DFT (PBEsol) run on Al1 As5 Ga1 In3 (Imm2) finished: heat of formation = -0.3 eV atom⁻¹
optB88-vdW run on Cu2 Mg1 S2 Se1 Si1 Te1 (P1) finished: heat of formation = -0.6 eV atom⁻¹
SOGGA run on Mo2 N3 Ti2 (C2/m) finished: heat of formation = -1.2 eV atom⁻¹
BLYP run on Sc3 Zr1 (Cmmm) finished: heat of formation = 0.0 eV atom⁻¹
hybrid DFT (HSE06) run on Hf1 Ni1 Rh2 (P4/mmm) finished: heat of formation = -0.8 eV atom⁻¹
DFT (PBEsol) run on In5P2As3 (Cm) finished: heat of formation = -0.2 eV atom⁻¹
hybrid DFT (HSE06) run on Ge2 Pt1 Sr1 (R-3m) (remark: doubtful: it includes the strain energy of another functional's geometry) finished: heat of formation = -0.8 eV atom⁻¹
RPA@r²SCAN run on NaGaO2 (sodium gallate) (R-3m) finished: heat of formation = -1.8 eV atom⁻¹
vdW-DF run on Bi1 Ir1 Ti6 (Pm-3) (remark: doubtful: it includes the strain energy of another functional's geometry) finished: heat of formation = -0.3 eV atom⁻¹
hybrid DFT (HSE06) run on Hf1 Pd1 (Pmma) finished: heat of formation = -0.7 eV atom⁻¹ [measured: Hf1 Pd1 (Cmcm): formation enthalpy = -134.8 kJ/mol (high-temperature mixing calorimetry at 1400 K)]
mBEEF run on C1 O1 Ti8 (Fm-3m) finished: heat of formation = -0.8 eV atom⁻¹
SG4 run on Ag2InGa (P4/mmm) finished: heat of formation = 0.0 eV atom⁻¹